rhombohedral ordered Zr0.75Ti0.25Te2 in R-3m, two-dimensional (2D) nanosheet, 1-layer-thick film
functional: HSE06+D3(BJ)
remark: doubtful: it includes the strain energy of another functional's geometry
heat of formation: -0.76 eV atom⁻¹

trigonal YScSe2 in P-3m1
functional: DFT-LDA
electronic density of states near the Fermi level (within about 0.2 eV): 0.671 states/eV per atom
mean Fermi velocity ⟨vF⟩: 3.617 10⁵ m/s

tetragonal PtNi5Al6 in P4/mmm, neutral V_Ni (site 3 of 3), 48 atoms per supercell
functional: r2SCAN meta-GGA
electronic density of states near the Fermi level (within about 0.4 eV): 0.402 states/eV per atom

MgZn2Te3 in C2221, (110) surface, 17.7 Å film
functional: HSE06 hybrid DFT
computed band-gap energy: 2.60 eV

V in Fd-3m
functional: r2SCAN meta-GGA
cell volume per atom: 13.7 A^3/atom
lab value: V (Im-3m): volume = 13.83 Å³/atom (diffraction)

trigonal MgCd2SSe2 in P3m1
functional: PET-OMat-S (machine-learned potential)
lowest optical-branch frequency at the BZ center (negative for an imaginary mode): 45.03 cm⁻¹

monoclinic Hf4NO(001) surface in P2_1/c, slab thickness = 14.0 Å
functional: r2SCAN meta-GGA
surface energy σ: 2.71 J m-2

Al4N3P in Pm
functional: r2SCAN meta-GGA
mean bond length at the Al site for 2-fold coordination: 1.928 Å

tetragonal Y3ScAl4(110) surface in P4/mmm, slab thickness = 12.4 Å
functional: HSE06 hybrid DFT
computed band-gap energy: 0.00 eV

ZrSHCl in R3m, neutral Cl vacancy, 28-atom cell
functional: rev-vdW-DF2
computed maximum bandgap in the neighbourhood of the Fermi energy: 0.616 eV
computed energy separation between the highest filled and lowest empty states: 0.244 eV

Ta2VFe3 in R-3m, Zr substituting for V, 1 in 4
functional: DFT (PBEsol)
energy of substitution: 1.53 eV

Y4CuSn8 in Pmm2, Sc substituting for Y (site 3 of 4), 1 in 8
functional: DFT (PBEsol)
electronic density of states near the Fermi level (within about 0.4 eV): 0.371 states/eV per atom

tetragonal Nb4WSi3(101) surface in I4/mcm, slab thickness = 11.2 Å
functional: r2SCAN+SOC
work function φ: 4.04 eV

hexagonal CaMg3Cu3(0001) surface in P6_3/m, slab thickness = 8.4 Å
functional: r2SCAN meta-GGA
mean nearest-neighbour distance: 2.603 Å
film thickness measured between the outermost atomic centers: 6.788 Å
shortest interatomic distance: 2.411 Å

hexagonal InVSe2 in P-6m2
functional: DFT (PBEsol)
Debye characteristic temperature from elastic data: 243.8 K

rocksalt InN, F_N, F doping level: 6.25%
functional: r2SCAN meta-GGA
cell length a: 4.712 Å
mean dopant-site bond length (CN = 6): 2.469 Å
ΔV_atom/V_atom: 3.255 %

monoclinic Ag3In5Sn in Cm, neutral V_Ag (next to 2 Ag, 6 In and 2 Sn), 27-atom supercell, elemental reference states
functional: SCAN+rVV10
remark: doubtful: it includes the strain energy of another functional's geometry
defect formation enthalpy ΔHf: -0.01 eV

tetragonal Ca3Cu4Ga4 in I-42m, Al_Ga, 1 out of 12
functional: r2SCAN meta-GGA
cell length a: 7.495 Å
lattice constant c: 7.448 Å
mean dopant-site bond length (CN = 4): 2.463 Å
ΔV_atom/V_atom: 0.203 %

orthorhombic Cd2SnO4, neutral V_Sn, 28 atoms per supercell
functional: DFT-LDA
cell spin magnetic moment: 4 Bohr magnetons
largest atomic spin magnetic moment: 0.535 Bohr magnetons

trigonal ScIn4GaN6 in P3, Ge_In (site 1 of 2), 1 out of 12
functional: r2SCAN meta-GGA
computed maximum bandgap in the neighbourhood of the Fermi energy: 1.199 eV
computed energy separation between the highest filled and lowest empty states: 0.000 eV

FePt4 in R-3m, (10-11) surface, 7.1 Å film
functional: r2SCAN meta-GGA
mean nearest-neighbour distance: 2.597 Å
film thickness measured between the outermost atomic centers: 6.656 Å
shortest interatomic distance: 2.532 Å

tetragonal ScNb2Rh9 in P4/mmm, Pt_Rh (site 4 of 4), Pt doping level: 11.1%
functional: r2SCAN meta-GGA
electronic density of states near the Fermi level (within about 0.4 eV): 0.683 states/eV per atom

triclinic In2SiO5 in P-1, neutral Si_i, 32-atom supercell, elemental reference states
functional: r2SCAN+D3(BJ)-ATM
defect formation enthalpy ΔHf: 3.40 eV

CsCl-type RuSi in Pm-3m, Sb substituting for Ru, 1 in 16
functional: SCAN
energy of substitution: 7.37 eV